Computed values

As measured, SrCu2O2 (I41/amd) has a band gap of 3.3 eV (298 K). SrCu₂O₂ [I4₁/amd] was studied in r2SCAN+rVV10, where its calculated E_g equals 2.03 eV.
Within hybrid DFT (HSE06), orthorhombic LaTaO₄ (-3.6% equibiaxial strain in (010)) is found to have a calculated direct gap E_g,dir of 5.433 eV.
Experimentally, V3Sb (Pm-3n) has a volume of 15.07 Å³/atom (diffraction). Within HISS, A15 V3Sb [Pm-3n] is found to have an average volume per atom of 14.3 Å3/atom.
Within DFT (LDA), Hf₂ZrSSe₅ [Cm] (+2% equibiaxial strain in (001)) is found to have a calculated direct gap E_g,dir of 1.171 eV.